{"compound": "tetragonal CuF2LiPb2S2", "space_group": "P-4m2, no. 115", "method": "PBEsol", "remark": "doubtful", "hole effective mass mh* harmonically averaged over directions [m_e]": 1.203}
{"compound": "monoclinic C14H8Se2", "space_group": "P21/c, no. 14", "system": "+2% biaxial strain in the (100) plane", "method": "r2SCAN+D3(BJ)", "volume per atom [Å^3/atom]": 12, "expt.": "unstrained C14H8Se2 (P21/c): volume = 12.07 Å³/atom (298 K, diffraction)"}